Simulation summary

| Compound | Space group | System | experiment | Functional | Remark | Result |
|---|---|---|---|---|---|---|
| La4Ge2SSe | Imma, no. 74 | Imma site ordering, fraction of unlike pairs = 62% | - | rMS-RPBEl | doubtful | mean density of states in a window of roughly ±0.4 eV centred on EF 0.354 states/eV per atom |
| Ti4RuFe3 | I4/mmm | I4/mmm order with 50% unlike pairs | - | MS-PBEl | doubtful: it includes the strain energy of another functional's geometry | relative energy vs. P4/mmm ordering 3.337 meV/atom |
| HfBi intermetallic | P63/mmc, no. 194 | - | - | rVV10 | - | formation energy 0.09 eV atom⁻¹ |
| zirconium platinum selenide ZrPt2Se6 | C2/m, no. 12 | - | - | TM | doubtful: it includes the strain energy of another functional's geometry | formation energy -0.67 eV atom⁻¹ |
| C12Cl8N4S2 | C2/m | - | - | HSE06+D3(BJ) | - | computed band-gap energy 1.03 eV |
| zirconium nickel gallium antimonide Zr2Ni4GaSb | P-3m1, no. 164 | under uniaxial strain of -1% in the [1-100] direction | - | DFT-PBEsol | - | mean density of states in a window of roughly ±0.2 eV centred on EF 0.545 states/eV per atom; strain energy Es 0.931 meV/atom; uniaxial stress σ (positive in tension) -2.009 GPa |
| Au6CuAl2 intermetallic | C2/m, no. 12 | (001) plane strained biaxially by +1.2% | - | DFT-r2SCAN | - | mean density of states in a window of roughly ±0.2 eV centred on EF 0.270 states/eV per atom; strain energy Es 1.247 meV/atom; ⟨σ∥⟩ (tension positive) 0.988 GPa |
| LiBaSr3B3N6 | R-3m, no. 166 | - | - | PET-MAD-S 1.6 (machine-learned potential) | - | V/N 15.2 Å³/atom |
| Mg3GeS2Se2 | Cmmm | - | - | DFT-PBEsol | - | formation energy -1.05 eV atom⁻¹ |
| HfAlIr2 intermetallic | Fm-3m, no. 225 | - | - | DFT-HSE06 | - | V/N 15.6 Å³/atom |
| 2H-copper aluminum dioxide | - | - | CuAlO2 (delafossite 3R, R-3m): hole mass = 0.6 m_e (single crystal, in the basal plane, 300 K, ARPES) | DFT-PBEsol | doubtful | mh* (harmonic average over directions) 4.953 m0 |
| MnC2N2S2 | C2/m | spins 120° spiral | MnC2N2S2 (C2/m): ordered moment = 4.02 μB (for Mn, 1.5 K, neutron powder diffraction) | LDA+U | - | maximum local spin moment 4.476 Bohr magnetons; relative total energy (ferromagnetic start = 0) -33.02 meV per Mn atom |
| ZnS | P63mc | +2.4% uniaxial strain along [11-20], other dimensions held | unstrained ZnS (β, F-43m): band gap = 3.6 eV (0 K) | DFT-PBEsol | - | computed band-gap energy 1.96 eV |
| parawollastonite-type cadmium metasilicate | - | - | band gap = 5.1 eV (powder, 10 K, synchrotron UV-VUV luminescence excitation edge) | mTASK | - | computed band-gap energy 4.86 eV |
| Sr4SSe3 | P4/mmm, no. 123 | - | - | DFT-HSE06 | - | V/N 30.0 Å³/atom |
| La4PtNi2Pd intermetallic | Pmm2, no. 25 | - | - | AM05 | - | computed band-gap energy 0.00 eV |
| silver lithium indium telluride AgLiIn2Te4 | Fmm2, no. 42 | - | - | DFT-PBEsol | - | relative energy vs. I-4 ordering 8.045 meV/atom |
| KSeO4 | P-1, no. 2 | under uniaxial strain of +2.25% in the [100] direction | - | DFT-PBEsol | - | strain energy Es 0.176 meV/atom; uniaxial stress σ (positive in tension) 0.310 GPa |
| BaNiPb3 intermetallic | I4mm, no. 107 | - | - | vdW-DF-C09 | - | mean density of states in a window of roughly ±0.2 eV centred on EF 0.385 states/eV per atom |
| beryllium zinc telluride BeZn5Te6 | P3m1, no. 156 | - | - | PET-OMat-S (machine-learned potential) | - | formation energy -0.44 eV atom⁻¹ |
| zinc iron sulfide Zn3FeS4 | I-42m, no. 121 | - | - | DFT-PBEsol | - | volumetric mass density 4.153 g/cm3; average nearest-neighbor distance ⟨dNN⟩ 2.296 Å; unit cell dimension a 5.342 Å; unit-cell edge length c 10.65 Å; mean Zn-site bond distance (CN = 4) 2.322 Å |
| Al7P2N3Sb2 | Cm, no. 8 | - | - | DFT-r2SCAN | - | mean N-site bond distance (CN = 4) 1.969 Å |
| Pb3HgSSe3 | Pm, no. 6 | - | - | DFT-r2SCAN | - | V/N 33.5 Å³/atom |
| C18H4F4N4Te4 | P-1, no. 2 | - | - | r²SCAN+D4 | - | V/N 14.0 Å³/atom |